compound & space group & case & theory & remark & calculated band gap [eV] & lab value \\
\hline
ordered Mg0.75Zn0.25S & Cm & - & GGA-PBE & - & 2.81 & - \\
Sn8S3Se3Te2 & Pm & -1.5% uniaxial strain along [100] & HSE06@PBE & doubtful: the k-points may have missed a band edge, or a crossing of bands & 0.75 & - \\
hafnium tantalum molybdenum carbide (HfTa2MoC4) & R3m & ε_[1-100] = -3%, uniaxial & r²SCAN & - & 0.00 & - \\
zinc indium selenide (ZnIn2Se4) & I-4 & - & PBE+D3(BJ) & - & 0.97 & band gap = 1.82 eV \\